DFT results

| formula | space group | case | method | calculated minimum direct band gap [eV] | measured |
|---|---|---|---|---|---|
| monoclinic Li2NaF3 | P2/m | +1% (010) biaxial strain, out-of-plane dimension fixed | PBE | 7.497 | - |
| trigonal GaInCu2O4 | P-3m1 | +2.4% [1-100] uniaxial strain | HSE06 | 2.969 | - |
| tetragonal Zn2CdTe3 | I-4m2 | applied [001]–[110] shear of +4.5% | LDA | 0.688 | - |
| cubic BTO | Pm-3m | - | GW (G₀W₀@PBE) | 3.158 | band gap 3.41 eV (thermal gap from high-temperature equilibrium conductivity (above 600 C), conductivity minimum vs PO2) |
| Nb2O5 | Pbam | +0.5% uniaxial strain along [010] | PBEsol | 2.558 | unstrained Nb2O5 (orthorhombic T-phase, Pbam): band gap 3.42 eV (powder, UV-vis spectroscopy) |
| GaP | F-43m | on the lattice of GaAs | B3LYP | 1.929 | unstrained GaP (F-43m): smallest direct gap 2.78 eV (298 K, at zone centre) |
| rhombohedral SnPbO2 | R3m | +3% isotropic strain within the (0001) plane | HSE06@PBE | 2.053 | - |
| anatase-type stannic oxide | - | - | LDA (VWN) | 1.805 | SnO2 (tetragonal, P42/mnm): band gap 3.54 eV (300 K) |
| trigonal PtK2C2 | P-3m1 | - | LDA | 0.924 | - |
| rhombohedral Li5AuCl6 | R3 | +1.2% [0001] uniaxial strain | PBE0@PBE | 4.793 | - |
| CuPt-ordered Ga2PAs | - | - | r2SCAN | 1.227 | GaP0.5As0.5 (alloy, F-43m): smallest direct gap 2.04 eV (polycrystal, 1e+17 carriers per cm³, 300 K, electroreflectance) |
| 10H-silicon carbide | P3m1 | +3.6% isotropic strain within the (0001) plane | HSE06@PBE | 4.055 | unstrained SiC (3C, F-43m): smallest direct gap 6.0 eV (298 K) |
| SnCdO2 | Pm | - | HSE06@PBE | 1.247 | - |
| rhombohedral Ga4P3Sb | R3m | - | HSE06+D4 | 0.497 | - |
| tetragonal Sn2RbTlI6 | P4/mmm | fixed CsRbSn2I6 cell | HSE06 | 1.023 | - |
| trigonal SnZrHfS6 | P3m1 | fixed HfZrSnSe6 cell | r²SCAN+D3(BJ) | 1.971 | - |
| monoclinic AlGaIn2P4 | Cm | - | HSE06@PBE | 2.046 | - |
| LuAgS2 | I41/amd | - | HSE06@PBE | 3.615 | - |
| triclinic Zr3Se2S4 | P-1 | -0.5% isotropic strain within the (001) plane | PBEsol | 1.083 | - |
| tetragonal PZO (PbZrO3) | P4mm | -2.25% (001) biaxial strain, out-of-plane dimension fixed | HSE06@PBE | 3.818 | - |
| α-bismuth(III) selenide | - | - | HSE06 | 0.531 | band gap 0.27 eV (tetradymite, 298 K) |
| cubic lead(II) sulfide (PbS) | Fm-3m | fixed PbSe cell | HSE06 | 1.165 | unstrained PbS (rocksalt, Fm-3m): smallest direct gap 0.41 eV (300 K) |
| monoclinic GaCa4LiAs4 | Cm | - | PBE | 0.247 | - |
| trigonal Be3CdS2Se2 | P3m1 | - | SCAN | 2.659 | - |